Calculated properties

formula; symmetry; case; method; remark; result; experimental value
Ga4SnSb2Te; I-42m; -; LMBJ; -; electron band mass 0.04 m_e; -
rutile CrO2; P42/mnm; -; r2SCAN; not the ground state; volume 9.5 Å^3/atom; volume = 9.50 Å³/atom (diffraction)
RbSnInBr4Cl2; C2; biaxially strained by -2.4% in the (001) plane; r2SCAN; -; "orientationally averaged electronic relative permittivity εr,∞ 3.168; directionally averaged long-wavelength refractive index 1.780"; -
Mn2NiAl3; P4/mmm; -; HSE06; doubtful; heat of formation -0.33 eV atom⁻¹; -
Cs3KH3Br; Pmmm; -; r2SCAN; doubtful; harmonic mean of the directional hole effective masses 1.868 m_e; -
Cu2InGaS4; I-4; -; r2SCAN; without LO-TO splitting; top zone-centre optical mode 341 cm^-1; -
MgBeCd4Se2Te4; C2; +2% uniaxial strain along [010]; r2SCAN; -; εs 10.0; -
LaNi4Si; Cmmm; -; r2SCAN+rVV10; -; calculated energy gap 0.00 eV; -
ScAgZnAl; F-43m; +3% (001) biaxial strain, out-of-plane dimension fixed; HSE06; -; minimum optical phonon frequency ω_min at the Γ point (imaginary modes negative) 106.2 cm^-1; -
MgIr2Ga; P4/mmm; +0.75% biaxial strain in the (100) plane; HSE06; -; "electronic density of states near the Fermi level (within about 0.2 eV) 0.208 states/eV per atom; average vF 11.18 10⁵ m/s; E_strain 1.982 meV/atom; mean biaxial stress (tension positive) 2.985 GPa"; -
Ag2ZnSiSSe3; Cm; biaxially strained by -1.6% in the (100) plane; r2SCAN; without LO-TO splitting; top zone-centre optical mode 478 cm^-1; -
Cd3HgTe4; R3m; +0.75% [1-100] uniaxial strain; HSE06; -; volume 35.4 Å^3/atom; -
Pb4S2SeTe; P4mm; [100] axis strained by +4.5%, remaining dimensions unchanged; r2SCAN; -; calculated Eg (direct) 0.789 eV; -
IF3; Cmc21; at 2 GPa; LDA; doubtful: it relaxed to a cell whose proportions differ from the given one's by over 8%; minimum optical phonon frequency ω_min at the Γ point (imaginary modes negative) 102.6 cm^-1; -
KZn2AlS4; I-42m; -; vdW-DF-cx; -; calculated Eg (direct) 1.833 eV; -
HfRuCoAl; F-43m; -; HSE06; without LO-TO splitting; top zone-centre optical mode 297 cm^-1; -
Ta2V5; I4/mmm; at the lattice parameters of Ta2Nb5; HSE06; without LO-TO splitting; top zone-centre optical mode 186 cm^-1; -
rhombohedral BaBiO3; R-3; +1.5% biaxial strain in the (11-20) plane; HSE06; doubtful: the cells may differ in a second way, such as a distortion that only some of them made, so their differences needn't come from the stated change; calculated energy gap 0.96 eV; -
CuAl2-type AgIn2; -; biaxially strained by -1.5% in the (110) plane; HSE06; -; calculated energy gap 0.00 eV; unstrained AgIn2 (C16, I4/mcm): band gap = 0 eV (a metal, no gap)
MnSn; P213; at the lattice parameters of MnGe; optB86b-vdW; -; calculated energy gap 0.00 eV; -
LaYMo2N6; Amm2; -2.25% (010) biaxial strain, out-of-plane dimension fixed; PBEsol; -; minimum optical phonon frequency ω_min at the Γ point (imaginary modes negative) 85.60 cm^-1; -
WPd3; P63/mmc; -; BEEF-vdW; -; electronic density of states near the Fermi level (within about 0.2 eV) 0.874 states/eV per atom; -
NaInZrF6; P312; on the lattice of NaInTiF6; HISS; -; calculated Eg (direct) 5.765 eV; -
BaNiBiO6; P312; -; r2SCAN; -; "theoretical density 6.028 g/cc; avg. NN distance rNN 1.977 Å; a 5.242 Å; lattice parameter c 5.799 Å; mean bond length between the Ni site and its 6 nearest neighbours 1.858 Å"; -